Simulation summary

Compound; Symmetry; Theory; Bulk modulus B [GPa]; experiment
Mo2TiN; P4/nmm, tetragonal; PET-OMAD-S (machine-learned potential); 252; -
InSnAu2Sb; P3m1, trigonal; PET-OMat-S (machine-learned potential); 59; -
AlMo2ZrN4; P3m1, trigonal; GGA-PBEsol; 209; -
ZnSe; -; AFQMC; 63; bulk modulus 62.4 GPa
Hg3SSeTe; Imm2, orthorhombic; PET-OMat-S (machine-learned potential); 40; -
IrRuSrS6; P312, trigonal; SevenNet-l3i5 (machine-learned potential); 95; -
BeO2; Pa-3, cubic; PET-OMat-S (machine-learned potential); 210; -
TlCd2PN4; Pmn2_1, orthorhombic; PET-OMat-S (machine-learned potential); 116; -